We ran PBE+U on CaCoCrO4 (Pnma) and found that its net magnetic moment μ is 0.00 μB per atom. When HfZrCr4N6 (P3m1) is calculated with RPBE, the net magnetic moment μ is 0.82 μB per atom. When CuZn3O4 (P3m1) (same cell size and shape as CdZn3O4) is calculated with DFT (LDA), the net magnetic moment μ is 0.00 μB per atom. We ran revTPSS on vanadium dioxide (VO2) (Fd-3m) and found that its net magnetic moment μ is 0.28 μB per atom. We ran DFT (PBEsol) on SrBaRu2O6 (Fm-3m) (pressure: 4 GPa) and found that its net magnetic moment μ is 0.29 μB per atom. When Hf2CrN3 (P-3m1) is calculated with DFT (PBE), the net magnetic moment μ is 0.41 μB per atom. We ran DFT (r2SCAN) on CoNiGe (P3m1) and found that its net magnetic moment μ is 0.39 μB per atom. When Mn3Rh3Sn2 (P4mm) is calculated with RPBE, the net magnetic moment μ is 1.10 μB per atom. We ran WC on Hg2CrO4 (I4/mmm) and found that its net magnetic moment μ is 0.14 μB per atom. We ran DFT (LDA) on BaSrFeBiO6 (F-43m) (+3.6% biaxial strain parallel to (001)) (remark: not the ground state) and found that its net magnetic moment μ is 0.30 μB per atom. When MoAsF (P-6m2) is calculated with rVV10, the net magnetic moment μ is 0.12 μB per atom. We ran PBE+U on Pb2FeV2O8 (P2_1/m) and found that its net magnetic moment μ is 0.00 μB per atom. When Co3Sn2S2 (R-3m) (+1% biaxial strain in the (0001) plane) is calculated with PBE+rVV10L+U, the net magnetic moment μ is 0.43 μB per atom. In experiments on unstrained Co3Sn2S2 (R-3m), the saturation moment per atom is 0.1314 μB (single crystal, magnetisation). We ran DFT (r2SCAN) on a 2D slab of titanium(III) chloride (TiCl3) (same cell size and shape as AlCl3) and found that its net magnetic moment μ is 0.25 μB per atom. When CsMn2P2 (I4/mmm) (-1.6% biaxial strain parallel to (001)) is calculated with DFT (PBEsol), the net magnetic moment μ is 0.69 μB per atom. We ran DFT (PBEsol) on Fe3Co2Pt (P4/mmm) (-2.25% biaxial strain in (001), no Poisson relaxation) and found that its net magnetic moment μ is 1.86 μB per atom. When β-manganese dioxide (P4_2/mnm) (+2.4% biaxial strain in (001), no Poisson relaxation) is calculated with hybrid DFT (HSE06), the net magnetic moment μ is 0.00 μB per atom. When Pd2Ni3 (C2/m) (magnetic ordering: ferromagnetic) is calculated with DFT (PBE), the net magnetic moment μ is 0.56 μB per atom. We ran DFT (PBEsol) on GdCuAl3 (I4mm) and found that its net magnetic moment μ is 1.40 μB per atom. We ran DFT (PBEsol) on MnIn4 (Im-3m) and found that its net magnetic moment μ is 0.00 μB per atom. When EuPd2As2 (P4/mmm) is calculated with DFT (LDA), the net magnetic moment μ is 1.37 μB per atom. We ran DFT (PBEsol) on NiAs-type manganese monoxide (P6_3/mmc) and found that its net magnetic moment μ is 0.00 μB per atom. When TaMnB4 (Pmmm) is calculated with DFT (PBE), the net magnetic moment μ is 0.00 μB per atom. When bcc nickel is calculated with DFT (PBE), the net magnetic moment μ is 0.58 μB per atom. As measured, Ni (bcc, Im-3m) has a saturation moment per atom of 0.52 μB (film, grown on GaAs(100), thickness up to 3.5 nm). When VCl3 (R-3) (+1.5% biaxial strain in the (0001) plane, other dimensions held) is calculated with DFT (LDA) (remark: not the ground state), the net magnetic moment μ is 0.00 μB per atom. When MoAu7 (Fm-3m) is calculated with DFT (r2SCAN), the net magnetic moment μ is 0.50 μB per atom. When orthorhombic lithium manganese(III) oxide is calculated with LAK, the net magnetic moment μ is 0.00 μB per atom. We ran DFT (PBEsol) on hcp Co (P63/mmc) and found that its net magnetic moment μ is 1.55 μB per atom. In experiments on it, the saturation moment per atom is 1.72 μB (bulk). When Heusler MnNi2Sn (Fm-3m) is calculated with DFT (PBE), the net magnetic moment μ is 1.02 μB per atom. When it is measured, the saturation moment per atom is 1.01 μB (Heusler, 10 K). When Sc2BiFeO6 (Cm) (-1% biaxial strain in the (001) plane) is calculated with DFT (PBEsol), the net magnetic moment μ is 0.50 μB per atom. We ran DFT (PBEsol) on FeCoB (Fmmm) (+1.6% biaxial strain in the (100) plane, other dimensions held) and found that its net magnetic moment μ is 0.95 μB per atom. When BFO (BiFeO3) (R3c) is calculated with PW91 (remark: not the ground state), the net magnetic moment μ is 0.58 μB per atom. In the lab, BiFeO3 (perovskite) shows a saturation moment per atom of 0.01 μB (in a saturating field, 5 K, weak ferromagnetism of canted antiferromagnet, epitaxial film, SQUID magnetometry).